First-principles data

We ran GW (G0W0@PBE) on BaSrTi2O6 [P4/mmm] and found that its computed direct gap Eg,dir is 3.337 eV. Measurements on BaSrTi2O6 (alloy, Pm-3m) find a smallest direct gap of 3.96 eV (film, optical transmittance).
We ran PBEsol on CsAuBr2Cl [Cm] and found that its distance from chlorine to the closest atom in its first coordination shell is 2.333 Å and its longest Cl–neighbour distance in the first coordination sphere is 2.363 Å.
We ran LDA on CdBrI [P-4m2] (on the lattice of HgBrI) (remark: doubtful: it relaxed to a cell whose proportions differ from the given one's by over 8%) and found that its stiffness matrix element C44 is 8.58 GPa.
When K4Na2Ni2O5 [P42/mnm] is calculated with PBE+U, the volume per atom is 18.1 Å³/atom.
We ran PBEsol on CuCoNi2Al4 [Pmmm] (+1% uniaxial strain along [010]) and found that its longest Cu–neighbour distance in the first coordination sphere is 2.525 Å and its strain averaged over the two transverse directions is -0.380 %.
When AgV2F7 [C2/c] is calculated with PBE+U, the length of lattice vector a is 19.86 Å, the length of lattice vector b is 5.179 Å, the lattice constant c is 5.585 Å and the β (conventional cell) is 94.90 degrees.
We ran r²SCAN on TiSiO4 [F-43m] (on the lattice of GeSiO4) and found that its computed direct gap Eg,dir is 5.382 eV.
When HfTa2 [Fd-3m] is calculated with vdW-DF-cx, the density of electronic states g(E) within roughly 0.2 eV on either side of the Fermi level is 2.109 states/eV per atom.
When LaNi2B2C [I4/mmm] is calculated with rSCAN, the volume per atom is 11.6 Å³/atom.
When TiReSi [P-62m] is calculated with PBE, the density of electronic states g(E) within roughly 0.2 eV on either side of the Fermi level is 0.248 states/eV per atom.
When TiMoC [P3m1] is calculated with SevenNet-l3i5 (machine-learned potential), the shear modulus (VRH average) is 82.67 GPa, the Hill-averaged Young's modulus is 218.5 GPa, the stiffness matrix element C11 is 310.3 GPa, the stiffness matrix element C12 is 108.4 GPa, the stiffness matrix element C13 is 167.9 GPa and the stiffness matrix element C33 is 352.3 GPa.
We ran PET-OMat-S (machine-learned potential) on 27R-SiC (+1% biaxial strain in the (0001) plane, other dimensions held) and found that its strain energy per atom is 3.751 meV per atom and its direction-averaged in-plane stress σip (positive for tension) is 5.585 GPa.
We ran r²SCAN on FePtNi [P3m1] and found that its magnetic moment per atom is 1.34 μB/atom.
We ran MACE-MPA-0 (machine-learned potential) on TaSi4C5 [P3m1] and found that its bulk modulus B0 is 205 GPa.
We ran MACE-MPA-0 (machine-learned potential) on Mn2FeNi [P4/mmm] (-2.25% uniaxial strain along [110], other dimensions held) and found that its strain energy per atom is 5.112 meV per atom and its uniaxial stress σ (positive in tension) is -6.147 GPa.
When LiCd [P-6m2] is calculated with PET-OMat-S (machine-learned potential), the formation energy from the elements is -0.17 eV/atom.
When an ultrathin sheet of HfSO4 is calculated with HSE06@PBE (remark: doubtful: the step to a band edge, which was taken from another method's bands, may not hold here), the ionization potential (IP) is 4.93 eV.
When Zn3SSeTe [P3m1] is calculated with HSE06@PBE, the computed direct gap Eg,dir is 1.186 eV.
We ran SevenNet-0 (machine-learned potential) on ordered In0.5Ga0.5Sb0.5As0.5 [R3m] and found that its formation energy from the elements is -0.20 eV/atom.
When ordered In0.5Ga0.5N [P3m1] is calculated with vdW-DF-C09, the lowest Γ-point phonon frequency excluding acoustic modes (imaginary reported as negative) is 101.2 1/cm.
We ran PBE+D3(BJ) on AlBN2 [P-6m2] and found that its volume per atom is 12.2 Å³/atom.
When fluorite CdF2 [Fm-3m] is calculated with PBEsol, the bulk modulus B0 is 108 GPa. When it is measured, the bulk modulus is 105.4 GPa (fluorite, 295 K, adiabatic, ultrasonic pulse).
When Ge2SbScTe5 [P3m1] is calculated with r²SCAN, the direction-averaged hole mass mh (harmonic mean) is 0.078 m_0.
We ran PET-OMAD-S (machine-learned potential) on HfTi2C2N [P-3m1] and found that its stiffness matrix element C44 is 193.6 GPa, its Poisson's ratio νH in the Hill approximation is 0.211, its polycrystalline longitudinal sound velocity is 7.641 km/s, its polycrystalline shear wave velocity is 4.622 km/s and its elastic Debye temperature θD is 695.3 K.